Cs2MgGe (Cmcm), cell parameters taken from Cs2MgPb by SOGGA -> modulus of rigidity (Hill average) 3.07 GPa, Young's modulus E in the Hill approximation 7.82 GPa, Poisson's ratio (Voigt–Reuss–Hill average) 0.273, polycrystalline longitudinal sound velocity 1.732 km/s, polycrystalline shear wave velocity 0.968 km/s, Debye temperature from elastic wave velocities 89.58 K
Kr (krypton) (Im-3m), external pressure of 2 GPa by LDA+SOC -> conduction-band effective mass 0.40 m_e; vs experimental value: Kr (solid, Fm-3m) at ambient pressure: electron mass 0.5 m_e (from Wannier series of methyl iodide impurity, impurity absorption spectra)
C12H12Cl4N2Ni (P-1) by HSE06+D3(BJ) (remark: doubtful: it includes the strain energy of another functional's geometry) -> formation energy per atom -0.2 eV atom⁻¹
NaSrRhF6 (P312), ε_biax = +2.4% in the (0001) plane by PBEsol+DMFT -> maximum dynamically screened moment of a d shell in the paramagnetic state 0.024 Bohr magnetons, maximum short-time (τ = 0) d-shell moment 0.779 Bohr magnetons
Ag2AuIn4 (C2/m) by LDA (VWN) -> DOS within ~0.2 eV of EF 0.398 states/eV per atom
MnRh2TeO8 (P2/m) by OFR2 -> DOS within ~0.4 eV of EF 0.382 states/eV per atom, spin polarization near the Fermi level 6.42 %, maximum atom-resolved spin moment 2.718 Bohr magnetons
Y3CuAg2Mg3 (P-62m) by PET-MAD-S 1.6 (machine-learned potential) -> bulk modulus B0 55 GPa
Cu3CS4 (I-42m) by PET-OMat-S (machine-learned potential) -> modulus of rigidity (Hill average) 37.97 GPa, Young's modulus E in the Hill approximation 100.9 GPa, elastic stiffness constant C11 131.1 GPa, elastic stiffness constant C12 83.15 GPa, elastic stiffness constant C13 80.40 GPa, elastic stiffness constant C33 133.2 GPa
Cr6InP (Pm-3) by r²SCAN+rVV10 -> DOS within ~0.2 eV of EF 0.633 states/eV per atom
Au8Ag3 (C2/m) by DFT (r2SCAN) -> formation energy per atom -0.1 eV atom⁻¹
Zr2PdS6 (P-1) by rev-vdW-DF2 -> formation energy per atom -1.2 eV atom⁻¹
In5AlP3Sb3 (Amm2) by MACE-MPA-0 (machine-learned potential) -> average volume per atom 25 Å3/atom
wurtz-stannite AgCd2GaS4, ε_biax = -3% in the (001) plane by DFT (PBEsol) -> average volume per atom 22 Å3/atom; vs experimental value: unstrained AgCd2GaS4 (Pmn21): volume 23.30 Å³/atom (293 K, diffraction)
C6H12N2S4 (P-1) by r²SCAN+D3(BJ) -> longest center-to-vertex distance in the H coordination polyhedron 1.090 Å
Ti4MnPd3 (P4/mmm) by RPA@PBEsol (remark: doubtful: it includes the strain energy of another functional's geometry) -> formation energy per atom -0.5 eV atom⁻¹
corundum-type Mg4Ta2O9 (P-3c1) by DFT (PBEsol) -> lattice parameter along the a axis 5.159 Å, lattice parameter c 14.01 Å, density ρ 6.201 g/cm3, mean nearest-neighbour (NN) spacing 1.968 Å, shortest O–neighbor distance in the first coordination shell 1.907 Å, longest center-to-vertex distance in the O coordination polyhedron 2.189 Å; vs experimental value: a = 5.163, c = 14.035 Å (single crystal, single-crystal X-ray diffraction)
VWSiC3 (P3m1) by WC -> DOS within ~0.2 eV of EF 0.447 states/eV per atom
Gd3Co6Ga2 (Im-3m) by PBE+U -> calculated lowest unoccupied minus highest occupied band energy on the Brillouin-zone sampling grid (can exceed the band gap, 0 if smaller than 0.1 eV) 0.00 eV
C14H10Br4FeS9 (P-1) by r²SCAN+D3(BJ) -> wavenumber of the lowest-lying optical phonon at the Brillouin zone centre (negative if imaginary) 15.84 cm-1
Pb3HgTe4 (P4/mmm) by rMS-RPBEl -> spectral reflectance at 589 nm 64.80 %, optical constant n at 589 nm 4.471, extinction coefficient κ (λ = 589 nm) 4.568, optical constant n at 193 nm 1.492, extinction coefficient κ (λ = 193 nm) 1.536
TiZnCd2In3 (C2/m) by MACE-MPA-0 (machine-learned potential) -> modulus of rigidity (Hill average) 29.27 GPa, Young's modulus E in the Hill approximation 74.92 GPa, Poisson's ratio (Voigt–Reuss–Hill average) 0.280, polycrystalline longitudinal sound velocity 3.638 km/s, polycrystalline shear wave velocity 2.012 km/s, Debye temperature from elastic wave velocities 236.8 K
U2CoS5 (C2/c), ε_biax = +4.5% in the (001) plane by PET-OMat-S (machine-learned potential) -> energy relative to the unstrained structure 22.08 meV per atom, mean in-plane stress σ∥ (positive = tensile) 3.831 GPa
Co9ZnGa2 (P4/mmm) by DFT (PBEsol) (remark: doubtful) -> spectral reflectance at 589 nm 63.80 %, extinction coefficient κ (λ = 589 nm) 3.884, optical constant n at 193 nm 1.450, extinction coefficient κ (λ = 193 nm) 1.913
PtTl2F6 (P-3m1) by BEEF-vdW -> modulus of rigidity (Hill average) 5.85 GPa, Young's modulus E in the Hill approximation 15.85 GPa, elastic stiffness constant C11 32.25 GPa, elastic stiffness constant C12 16.97 GPa, elastic stiffness constant C13 11.44 GPa
Li2HgSiS2Se2 (Fmm2) by r²SCAN+D3(BJ) -> ε(0) 11
AuNi2InSn4 (P-3m1), ε_biax = +0.5% in the (11-20) plane by PET-MAD-S 1.6 (machine-learned potential) -> energy relative to the unstrained structure 0.489 meV per atom, mean in-plane stress σ∥ (positive = tensile) 0.731 GPa
MoP2 (molybdenum diphosphide) (Cmc21), external pressure of 12 GPa by DFT (r2SCAN) -> DOS within ~0.2 eV of EF 0.148 states/eV per atom
Ti4InO3 (P63/mmc), on the lattice of Ti4InN3 by DFT (PBEsol) -> bulk modulus B0 192 GPa
TiNiCu2 (F-43m) by DFT (r2SCAN) -> formation energy per atom -0.2 eV atom⁻¹
Sr2Zn2As3 (C2/m) by PET-OMAD-S (machine-learned potential) -> average volume per atom 23 Å3/atom; vs experimental value: volume 23.86 Å³/atom (173 K, diffraction)
TiPdAl (P63/mmc) by SG4 -> DOS within ~0.2 eV of EF 0.728 states/eV per atom
Ta5Mn4Ir (P4/mmm) by MACE-MPA-0 (machine-learned potential) -> formation energy per atom -0.3 eV atom⁻¹